LaYAl2O6 (P4/mmm), +3% biaxial strain in the (001) plane, other dimensions held | MACE-MPA-0 (machine-learned potential) | strain-induced change in total energy 25.77 meV per atom | average in-plane stress (tensile positive) 12.05 GPa
SrPbTi$_2$S$_6$ (P4/mmm), 2 GPa | AM05 | average DOS within approximately ±0.2 eV of the Fermi level 0.301 states/eV per atom
elemental iron (I4/mmm) | MEAM (force field) | atomic volume 11.7 A^3/atom; vs experiment: Fe (Im-3m): volume 11.77 Å³/atom (300 K, diffraction)
NaBiSeTe (R3m) | GW (G₀W₀@PBE) | calculated bandgap energy 1.74 eV
In$_2$GaAs$_2$Sb (P$\bar{3}$m1), -2.4% equibiaxial strain in (0001) | PBE (remark: doubtful) | average DOS within approximately ±0.2 eV of the Fermi level 0.454 states/eV per atom | strain-induced change in total energy 5.796 meV per atom
ordered In0.5Ga0.5AlSe3 (R3) | MACE-MPA-0 (machine-learned potential) | G$_{VRH}$ 21.69 GPa | modulus of elasticity (Hill average) 58.39 GPa | elastic stiffness coefficient c$_{11}$ 102.4 GPa | elastic stiffness coefficient c$_{12}$ 57.22 GPa | elastic stiffness coefficient c$_{13}$ 37.74 GPa | elastic stiffness coefficient c$_{33}$ 101.1 GPa
W$_4$S$_3$Se$_5$ (Pm), +3.6% [010]/[001] shear strain | PBE+D3(BJ) | hole conductivity effective mass (directional harmonic mean) 0.746 m_e | strain-induced change in total energy 1.715 meV per atom | tangential stress 0.776 GPa
HfNbTi$_2$Si$_4$ (Pmmm) | PBE | average DOS within approximately ±0.2 eV of the Fermi level 0.581 states/eV per atom